DFT results

1. ScCoSn in P4_2/mmc: r²SCAN volume 19.5 Å³ per atom
2. Cs2HfO3 in Cmcm: PBE volume 22.2 Å³ per atom
3. CuBe2F6 in C2/m: r²SCAN volume 13.3 Å³ per atom
4. AgAuIn2Te4 in P-42m: r2SCAN+rVV10 volume 33.5 Å³ per atom
5. InGa3 in Cm: r²SCAN volume 21.6 Å³ per atom
6. Ta2Nb2B3C in Cmcm: PBE volume 11.4 Å³ per atom
7. SrMgSn in Pnma: r²SCAN volume 29.6 Å³ per atom; vs measured: volume = 29.35 Å³/atom (diffraction)
8. LiBiO2 in P-42m: r²SCAN volume 14.5 Å³ per atom; vs measured: LiBiO2 (Ibam): volume = 14.51 Å³/atom (diffraction)
9. Fe3CoB2 in Cmcm: r²SCAN volume 9.0 Å³ per atom
10. VOCl2 in Ama2: r2SCAN+U volume 19.9 Å³ per atom
11. Mo2Ir in Cmcm: r2SCAN+rVV10 volume 15.0 Å³ per atom
12. CsLiMoO4 in F-43m: r2SCAN0 volume 21.0 Å³ per atom
13. NbOsSi in P-62m: PBE volume 15.1 Å³ per atom
14. Ba2Ni3F12 in P-1: r2SCAN+U volume 14.0 Å³ per atom
15. ReCl4 in P2_12_12: r2SCAN+rVV10 volume 22.7 Å³ per atom
16. SrCaInN in Cmcm: r²SCAN volume 24.4 Å³ per atom
17. KCrF3 in I4/mcm: r²SCAN volume 14.6 Å³ per atom; vs measured: volume = 14.69 Å³/atom (diffraction)
18. KTaCl6 in C2/m: r2SCAN+rVV10 volume 28.8 Å³ per atom
19. KCaInSb2 in I-4m2: HSEsol volume 34.1 Å³ per atom
20. CaCuSn in Pnma: PBE volume 22.5 Å³ per atom
21. NaCaCd4 in F-43m: r²SCAN volume 24.6 Å³ per atom
22. Ca3Co2O6 in Fdd2, spin-unpolarized: r2SCAN+U volume 11.6 Å³ per atom
23. Lu2O2IBr in P4mm: HSEsol volume 21.4 Å³ per atom
24. PdHg in Pm-3m: r²SCAN volume 17.5 Å³ per atom; vs measured: PdHg (P4/mmm): volume = 16.95 Å³/atom (diffraction)
25. rhombohedral RbGeBr3: PBE volume 37.8 Å³ per atom; vs measured: RbGeBr3 (Pna21): volume = 34.80 Å³/atom (diffraction)
26. LiSb3O8 in P2: LDA volume 10.9 Å³ per atom; vs measured: LiSb3O8 (P21/c): volume = 11.20 Å³/atom (diffraction)
27. Ba3TeF4 in P4/mmm: r2SCAN+rVV10 volume 23.8 Å³ per atom
28. Lu2NiSb4 in P-4m2: r²SCAN volume 23.9 Å³ per atom
29. perovskite RbCaH3: PBE volume 18.7 Å³ per atom; vs measured: volume = 18.80 Å³/atom (diffraction)
30. Cs2ZnMnO4 in Pc: r2SCAN+U volume 18.1 Å³ per atom
31. NaCdAs in Pnma: PBE volume 23.4 Å³ per atom; vs measured: volume = 22.71 Å³/atom (diffraction)
32. YbScNiSi2 in C2/m: r²SCAN volume 17.3 Å³ per atom